According to DFT (r2SCAN), Ta2GaC MAX phase (+1% biaxial strain in the (0001) plane) has an atomic volume of 14.3 Å^3/atom.

According to PET-OMat-S (machine-learned potential), tetragonal Bi2AsSeCl (I-4m2) (at 0.5 GPa) has an atomic volume of 28.1 Å^3/atom.

At the DFT (r2SCAN) level, tetragonal BaAl2NbO6 (I-42m) (at 4 GPa) shows an atomic volume of 10.4 Å^3/atom.

At the DFT (r2SCAN) level, cubic Mn6PtAl (Pm-3) shows an atomic volume of 15.2 Å^3/atom.

At the DFT (r2SCAN) level, monoclinic Cs3KAg2P2 (Pm) shows an atomic volume of 33.6 Å^3/atom.

At the PET-OMat-S (machine-learned potential) level, tetragonal SrCu2SiS4 (P-42c) (at 1.5 GPa) shows an atomic volume of 21.0 Å^3/atom.

At the PET-OMat-S (machine-learned potential) level, L12 TiCo3 (-0.75% uniaxial strain along [111]) shows an atomic volume of 11.4 Å^3/atom. As measured, unstrained TiCo3 (Pm-3m) has a volume of 11.38 Å³/atom (diffraction).

At the DFT-PBEsol level, monoclinic Co8BC3 (C2/m) (no spin) shows an atomic volume of 8.9 Å^3/atom.

At the CHGNet 0.3.0 (machine-learned potential) level, B2 NiMn (Pm-3m) shows an atomic volume of 12.4 Å^3/atom. As measured, NiMn (Pm-3m) has a volume of 13.23 Å³/atom (diffraction).

At the PET-OMat-S (machine-learned potential) level, hexagonal CeFe3B2 (P6/mmm) shows an atomic volume of 11.0 Å^3/atom.

At the DFT-PBEsol level, tetragonal MnFeSi4 (P4/mmm) shows an atomic volume of 12.4 Å^3/atom.

According to WC, orthorhombic CoPd2 (Cmcm) (spins parallel) has an atomic volume of 13.5 Å^3/atom.

At the DFT (r2SCAN) level, CdZnGeSe4 (I-4) (-1.5% biaxial strain in the (001) plane) shows an atomic volume of 25.4 Å^3/atom.

At the r2SCAN+D4 level, purple plague (AuAl2) (Fm-3m) shows an atomic volume of 17.9 Å^3/atom. When it is measured, the volume is 18.00 Å³/atom (diffraction).

At the DFT (r2SCAN) level, trigonal PbRu2S6 (P-31m) shows an atomic volume of 18.8 Å^3/atom.

At the LAK level, tetragonal Hf2ZrNbO8 (P-42m) shows an atomic volume of 11.4 Å^3/atom.

According to r2SCAN+D3(BJ), monoclinic C10H8N6 (P21) has an atomic volume of 10.2 Å^3/atom. In the lab, it shows a volume of 10.59 Å³/atom (172 K, diffraction).

According to PET-MAD-S 1.6 (machine-learned potential), tetragonal Sc2ZnSb4 (P-4m2) (+1.6% biaxial strain in the (001) plane) has an atomic volume of 24.3 Å^3/atom.

At the HSE06+D3 level, triclinic C13H6S12 (P-1) (at 0.5 GPa) shows an atomic volume of 15.1 Å^3/atom. In the lab, C13H6S12 (P-1) at ambient pressure shows a volume of 15.35 Å³/atom (150 K, diffraction).

At the DFT (LDA) level, SrB2F8 (P-3m1) shows an atomic volume of 11.4 Å^3/atom. Experimentally, SrB2F8 (Pbca) has a volume of 11.90 Å³/atom (200 K, diffraction).

According to DFT (r2SCAN), rhombohedral CaAl2ZrO6 (R3) has an atomic volume of 10.1 Å^3/atom.

According to SevenNet-l3i5 (machine-learned potential), Ge9Si7 (P3m1) has an atomic volume of 22.2 Å^3/atom.

According to PET-OMat-S (machine-learned potential), monoclinic Y3Hg4Al2 (C2/m) has an atomic volume of 23.3 Å^3/atom.

At the SevenNet-0 (machine-learned potential) level, tetragonal LaPtPb2 (P4/nmm) (remark: doubtful: it relaxed to a cell whose proportions differ from the given one's by over 8%) shows an atomic volume of 27.5 Å^3/atom.

According to PET-MAD-S 1.6 (machine-learned potential), rhombohedral TaNb5C6 (R32) (-1.5% biaxial strain in the (0001) plane) has an atomic volume of 12.7 Å^3/atom.

According to rev-vdW-DF2, monoclinic C2HgN2Te2 (C2/m) has an atomic volume of 25.4 Å^3/atom.

According to PET-OMat-S+D3(BJ) (machine-learned potential), monoclinic P2SSe2 (C2/m) (at 0.5 GPa) has an atomic volume of 20.3 Å^3/atom.

At the PET-OMat-S (machine-learned potential) level, tetragonal Hf2TiGe2 (P4/mbm) shows an atomic volume of 18.1 Å^3/atom.

According to DFT-PBEsol, orthorhombic Fe4PtNi (Cmmm) (+1.6% biaxial strain in the (001) plane) has an atomic volume of 11.9 Å^3/atom.

At the DFT (LDA) level, monoclinic C4H8N2OS (P21/c) shows an atomic volume of 8.6 Å^3/atom. In the lab, C4H8N2OS (P21/c) shows a volume of 10.29 Å³/atom (298 K, diffraction).

At the r2SCAN-L level, tetragonal Ta4Mo3 (I4/mmm) shows an atomic volume of 17.0 Å^3/atom.

At the vdW-DF level, monoclinic Ag2CaI4 (C2/m) shows an atomic volume of 40.4 Å^3/atom.